Simulation summary

At the DFT (PBEsol) level, Sc3Y2N5 (I4/mmm) (remark: without LO-TO splitting) shows a highest phonon wavenumber at q = 0 (without LO–TO splitting) of 633 cm⁻¹.
According to PET-MAD-S 1.6+D3(BJ) (machine-learned potential), SiO<sub>2</sub> (Ima2) (biaxially strained by -3.6% in the (001) plane) has a mean atomic volume of 16 Å^3/atom. Experimentally, unstrained SiO2 (P3221) has a volume of 12.58 Å³/atom (298 K, diffraction).
At the DFT (r2SCAN) level, CsLiWO<sub>4</sub> (F-43m) shows a bulk modulus K of 37 GPa.
At the DFT (PBEsol) level, rock-salt InN shows a formation energy of 0.2 eV atom⁻¹. In the lab, InN (wurtzite, P63mc) shows a formation enthalpy of -17.6 kJ/mol, or -0.0912 eV/atom (298 K).
At the DFT-LDA level, Sc<sub>3</sub>GaO<sub>6</sub> (R32) (R32 ordered phase, 38% dissimilar pairs) shows a crystal density of 4.613 g/cm³, an average nearest-neighbor distance ⟨d<sub>NN</sub>⟩ of 1.996 Å, a lattice constant a of 5.196 Å and a c of 27.77 Å.
According to PBE+D3(BJ), CdMgTe2 (P3m1) has a computed direct band gap of 1.417 eV.
At the DFT (PBEsol) level, a two-dimensional (2D) nanosheet of TiSSe (biaxial strain ε<sub>∥</sub> = +3%) shows an average nearest-neighbor distance ⟨d<sub>NN</sub>⟩ of 2.463 Å, a thickness between the outermost atoms of 2.886 Å, a shortest bond length from S to its first coordination sphere of 2.407 Å and a distance from sulfur to the furthest atom in its first coordination sphere of 2.407 Å.
According to MACE-MPA-0 (machine-learned potential), zinc-blende ZnSe (F-43m) (remark: without LO-TO splitting) has a highest phonon wavenumber at q = 0 (without LO–TO splitting) of 191 cm⁻¹. Measurements on it find a highest zone-centre phonon of 205 cm⁻¹ (zinc blende, powder, 300 K, Raman scattering).
According to MACE-MPA-0 (machine-learned potential), AgInFe2Te4 (I-42m) has a lowest ω<sub>opt</sub>(Γ) (< 0 if imaginary) of 48.50 cm⁻¹.
At the DFT (r2SCAN) level, CoNi<sub>3</sub>Ge<sub>2</sub>Si<sub>2</sub> (Pm) shows a near-Fermi-level density of states (DOS, window half-width ≈ 0.2 eV) of 0.269 states/eV per atom.
At the DFT (PBEsol) level, Cu2ZnSnS4 (I-4) (+0.8% biaxial strain in the (001) plane) shows a lattice constant a of 5.426 Å, a c of 10.66 Å, a crystal density of 4.652 g/cm³, an average nearest-neighbor distance ⟨d<sub>NN</sub>⟩ of 2.311 Å, a shortest bond length from Cu to its first coordination sphere of 2.285 Å and a distance from copper to the furthest atom in its first coordination sphere of 2.287 Å. When unstrained Cu2ZnSnS4 (kesterite, I-4) is measured, a = 5.43, c = 10.845 Å (300 K) and the density is 4.56 g/cm³.
According to DFT (PBEsol), Sr<sub>2</sub>MnFeO<sub>6</sub> (P4/mmm) (biaxially strained by +0.8% in the (100) plane) has a total magnetic moment per atom of 0.7 Bohr magnetons per atom.
According to DFT (PBE), face-centered cubic Ir has a near-Fermi-level density of states (DOS, window half-width ≈ 0.2 eV) of 0.890 states/eV per atom, a Fermi-surface average of v<sub>F</sub> of 8.089 10⁵ m/s, a G<sub>Hill</sub> of 212.8 GPa, an isotropic Young's modulus in the Voigt–Reuss–Hill (VRH) scheme of 530.5 GPa, a C11 of 560.1 GPa and a C12 of 242.6 GPa. In the lab, it shows a shear modulus of 210 GPa (fcc, 293 K), a Young's modulus of 517 GPa (polycrystal, annealed), a C11 of 580 GPa (single crystal, 300 K) and a C12 of 249 GPa (fcc).
According to AM05, KYTi<sub>2</sub>O<sub>6</sub> (P4/mmm) has a directionally averaged hole effective mass (harmonic mean) of 1.411 m_e.
At the EAM (force field) level, Al (Fm-3m) (initially R-3m) shows a bulk modulus K of 75 GPa. Measurements on it find a bulk modulus of 70 GPa (typical value).
According to DFT (r2SCAN), Co3Ir2Si10 (R-3m) (-2.4% biaxial strain in the (010) plane) has a near-Fermi-level density of states (DOS, window half-width ≈ 0.4 eV) of 0.298 states/eV per atom, a strain-induced change in total energy of 15.62 meV per atom and a mean in-plane stress (negative in compression) of -7.796 GPa.
At the DFT (PBEsol) level, WReS<sub>4</sub> (P-6m2) shows a near-Fermi-level density of states (DOS, window half-width ≈ 0.2 eV) of 0.597 states/eV per atom, a spin polarization near E<sub>F</sub> of 6.64 % and a maximum site-projected spin moment of 0.157 μB.
At the DFT-LDA level, Zn<sub>3</sub>SiGe<sub>2</sub>N<sub>6</sub> (C2/m) shows a mean atomic volume of 9 Å^3/atom.
According to PET-OMAD-S (machine-learned potential), MoB<sub>2</sub> (P6<sub>3</sub>/mmc) has a bulk modulus K of 272 GPa. Experimentally, MoB2 (R-3m) has a bulk modulus of 314 GPa (powder, synchrotron XRD in diamond anvil cell to 24.1 GPa).
According to rigid-ion Morse (force field), wurtzite MgO (P6<sub>3</sub>mc) (under biaxial strain of +3% in the (11-20) plane, other dimensions fixed) has a strain-induced change in total energy of 15.69 meV per atom and a mean in-plane stress (negative in compression) of 6.572 GPa.
According to DFT (PBEsol), InGa<sub>3</sub>Al<sub>2</sub>As<sub>6</sub> (P3m1) (biaxially strained by -0.5% in the (11-20) plane) (remark: doubtful: the gap is so narrow that the bands may be inverted) has a directionally averaged hole effective mass (harmonic mean) of 0.137 m_e.
According to DFT (r2SCAN), K<sub>2</sub>SnCl<sub>6</sub> (P2<sub>1</sub>/c) (under biaxial strain of +2.4% in the (010) plane, other dimensions fixed) has an average nearest-neighbor distance ⟨d<sub>NN</sub>⟩ of 2.624 Å, a shortest bond length from Sn to its first coordination sphere of 2.453 Å and a distance from tin to the furthest atom in its first coordination sphere of 2.458 Å.
At the DFT (PBEsol) level, Pt<sub>3</sub>Cd<sub>3</sub>Sn<sub>2</sub> (Pm) shows a computed band gap of 0.0 eV.
According to PBE+SOC, PbSiO<sub>3</sub> (Pm-3m) has an electron effective mass m* of 0.28 m_e.
At the PBE+D3(BJ) level, MgCd<sub>5</sub>Se<sub>3</sub>Te<sub>3</sub> (P3m1) (remark: doubtful: the cell isn't fully relaxed) shows a mean atomic volume of 32 Å^3/atom.
At the GLLB-SC level, PbHgSSe (Pmm2) (remark: doubtful) shows a directionally averaged hole effective mass (harmonic mean) of 0.884 m_e.
At the MACE-MPA-0 (machine-learned potential) level, CrTiCN (Cm) (biaxially strained by +2% in the (001) plane) shows a strain-induced change in total energy of 8.362 meV per atom and a mean in-plane stress (negative in compression) of 7.615 GPa.
At the GLLB-SC level, cubic PbHfO3 (Pm-3m) (at 3 GPa) shows a directionally averaged hole effective mass (harmonic mean) of 0.612 m_e.
At the DFT (PBEsol) level, Ba3ZrTi2O9 (P4/mmm) (-2.4% biaxial strain in the (001) plane) shows a strain component in the direction normal to (001) of 1.562 %.
According to BLYP, zincite (ZnO) (biaxially strained by -1.5% in the (0001) plane) has a strain-induced change in total energy of 4.420 meV per atom and a mean in-plane stress (negative in compression) of -3.325 GPa.
At the DFT (PBEsol) level, Ge<sub>4</sub>WSnO<sub>8</sub> (P2/m) (remark: doubtful) shows a mean bond length between the W site and its 6 nearest neighbours of 2.019 Å.
At the optB86b-vdW level, Mn2NiPd (Pmmm) (on the lattice of Mn2PtPd) shows a total magnetic moment per atom of 0.0 Bohr magnetons per atom.